We ran DFT-PBEsol on hexagonal ordered W₀.₂₅Mo₀.₇₅N (space group P6̄m2, no. 187) and found that its lattice constant a is 2.834 Å, its lattice constant c is 11.33 Å, its density is 11.12 g/cm³, its mean distance to the nearest neighbour is 2.141 Å and its shortest distance between two atoms is 2.123 Å.

When the point defect Ti(Cr) in a sheet of chromium trichloride (1 in 8) is calculated with DFT-PBE, the lattice constant a is 6.084 Å, the height between the outermost atoms is 2.754 Å, the mean distance from the doped site to its 6 nearest neighbours is 2.416 Å and the change in area per atom is 1.335 %.

When trigonal tantalum disilicide (space group P3₁12, no. 151) is calculated with DFT-r2SCAN, the lattice constant a is 4.781 Å and the lattice constant c is 6.560 Å.

As measured, Cu2SO5 (C2/m) has a = 9.37, b = 6.319, c = 7.639 Å (on the paper's own axes) and a density of 4.17 g/cm³ (dolerophanite, specific gravity). When dolerophanite (Cu₂SO₅) is calculated with DFT-PBE, the lattice constant a is 9.576 Å, the lattice constant b is 6.489 Å, the lattice constant c is 7.925 Å, the density is 3.905 g/cm³, the mean distance to the nearest neighbour is 1.652 Å and the β of the conventional cell is 124.3 °.

When the point defect Ga(Cd) in orthorhombic ordered Cd₀.₂₅Hg₀.₅Zn₀.₂₅Te (space group Pmm2, no. 25) (1 in 4) is calculated with DFT-PBE, the lattice constant a is 4.593 Å, the lattice constant b is 9.205 Å, the lattice constant c is 6.557 Å, the mean distance from the doped site to its 4 nearest neighbours is 2.731 Å and the change in volume per atom is -0.386 %.

We ran DFT-PBE on the point defect Ce(Al) (4-fold site) in theta-aluminium oxide (space group C2/m, no. 12) (1 in 12) and found that its lattice constant a is 12.07 Å, its lattice constant b is 3.035 Å, its lattice constant c is 5.840 Å, its mean distance from the doped site to its 4 nearest neighbours is 2.186 Å and its change in volume per atom is 7.215 %.

When hexagonal SnSSe (space group P6₃mc, no. 186) is calculated with PBE+D3(BJ), the lattice constant a is 3.749 Å, the lattice constant c is 11.76 Å, the density is 5.331 g/cm³, the mean distance to the nearest neighbour is 2.640 Å and the mean spacing of the layers is 5.880 Å.

When orthorhombic CuAuTe (space group Cmcm, no. 63) is calculated with DFT-PBEsol, the lattice constant a is 4.351 Å, the lattice constant b is 8.853 Å, the lattice constant c is 6.756 Å, the density is 9.905 g/cm³, the mean distance to the nearest neighbour is 2.563 Å and the shortest distance between two atoms is 2.479 Å.

When monoclinic ordered LaTa₀.₅Nb₀.₅O₄ (space group P2, no. 3) is calculated with DFT-r2SCAN, the lattice constant a is 5.311 Å, the lattice constant b is 5.711 Å and the lattice constant c is 5.487 Å.

We ran DFT-r2SCAN on HfNbTi2O8 (space group Pmmm) and found that its lattice constant a is 3.050 Å, its lattice constant b is 6.651 Å and its lattice constant c is 6.681 Å.

When the point defect Si(Al) in tetragonal BAlN₂ (space group P4̄m2, no. 115) (under -1% of biaxial strain in the (001) plane (on the ordered crystal's own axes), 1 in 8) is calculated with DFT-PBEsol, the lattice constant a is 2.769 Å, the lattice constant c is 4.119 Å, the mean distance from the doped site to its 4 nearest neighbours is 1.748 Å and the change in volume per atom is -0.801 %.

When Ti3Nb (space group I4/mmm) is calculated with DFT-PBEsol, the lattice constant a is 3.904 Å, the lattice constant c is 8.804 Å, the density is 5.854 g/cm³, the mean distance to the nearest neighbour is 2.760 Å and the shortest distance between two atoms is 2.760 Å.

When trigonal ZrSnSe₄ (space group P3̄m1, no. 164) is calculated with PBE+D3(BJ), the lattice constant a is 3.789 Å and the lattice constant c is 24.16 Å.

When the point defect Al(Zn) in monoclinic Hg₂ZnTe₃ (space group Cm, no. 8) (1 in 5) is calculated with DFT-PBE, the lattice constant a is 7.988 Å, the lattice constant b is 13.84 Å, the lattice constant c is 4.578 Å, the mean distance from the doped site to its 4 nearest neighbours is 2.685 Å and the change in volume per atom is 0.925 %.

When the point defect Be(Al) in trigonal Ga₂AlSb₃ (space group P3m1, no. 156) (1 in 4) is calculated with DFT-PBE, the lattice constant a is 4.355 Å, the lattice constant c is 10.70 Å, the mean distance from the doped site to its 4 nearest neighbours is 2.489 Å and the change in volume per atom is -2.692 %.

When the point defect In(Mo) (site 1 of 2) in triclinic MoSSe (space group P1̄, no. 2) (1 in 8) is calculated with PBE+D3(BJ), the lattice constant a is 3.262 Å, the lattice constant b is 5.672 Å, the lattice constant c is 12.82 Å, the mean distance from the doped site to its 6 nearest neighbours is 2.618 Å and the change in volume per atom is 3.368 %.

We ran DFT-PBE on rhombohedral Ti₂CN (space group R3̄m, no. 166) and found that its lattice constant a is 3.034 Å and its lattice constant c is 29.74 Å.

We ran PBE+D3(BJ) on monoclinic ordered Zr₀.₅Ti₀.₅SeTe (space group Pm, no. 6) and found that its lattice constant a is 6.275 Å, its lattice constant b is 3.683 Å, its lattice constant c is 6.420 Å, its density is 6.180 g/cm³, its mean distance to the nearest neighbour is 2.650 Å and its β of the conventional cell is 90.23 °.

When the point defect Si(Al) (site 1 of 3) in rhombohedral Ti₂Al₅ (space group R3̄m, no. 166) (5% Si) is calculated with DFT-PBEsol, the lattice constant a is 2.879 Å, the lattice constant c is 47.66 Å, the mean distance from the doped site to its 12 nearest neighbours is 2.836 Å and the change in volume per atom is -0.753 %.

When the point defect Ga(Sn) in cubic ZrNi₄Sn (space group F4̄3m, no. 216) (1 in 4) is calculated with DFT-r2SCAN, the lattice constant a is 6.836 Å, the mean distance from the doped site to its 16 nearest neighbours is 2.833 Å and the change in volume per atom is -1.405 %.

Experiment gives ZnSe (F-43m) a = 5.667 Å (cubic) and a density of 5.27 g/cm³ (Irtran 4). When zinc blende ZnSe (space group F4̄3m, no. 216) is calculated with DFT-PBEsol, the lattice constant a is 5.641 Å, the density is 5.341 g/cm³, the mean distance to the nearest neighbour is 2.443 Å and the mean distance from Se to its 4 nearest neighbours is 2.443 Å.

When the point defect Te(P) (site 4 of 6) in rhombohedral ordered AlP₀.₇₅As₀.₂₅ (space group R3m, no. 160) (16.7% Te) is calculated with DFT-PBEsol, the lattice constant a is 3.922 Å, the lattice constant c is 79.11 Å, the mean distance from the doped site to its 4 nearest neighbours is 2.692 Å and the change in volume per atom is 4.270 %.

We ran DFT-PBE on the point defect Cu(Mg) in hexagonal ordered Mg₀.₅Zn₀.₅Se (space group P6₃mc, no. 186) (under +1.2% of biaxial strain in the (0001) plane (on the ordered crystal's own axes), 1 in 8) and found that its lattice constant a is 4.197 Å, its lattice constant c is 13.37 Å, its mean distance from the doped site to its 4 nearest neighbours is 2.463 Å and its change in volume per atom is -0.597 %.

When the point defect C(N) in orthorhombic GaAlNAs (space group Pmm2, no. 25) (25% C) is calculated with DFT-PBE, the lattice constant a is 3.406 Å, the lattice constant b is 3.664 Å, the lattice constant c is 5.355 Å, the mean distance from the doped site to its 4 nearest neighbours is 2.004 Å and the change in volume per atom is 0.762 %.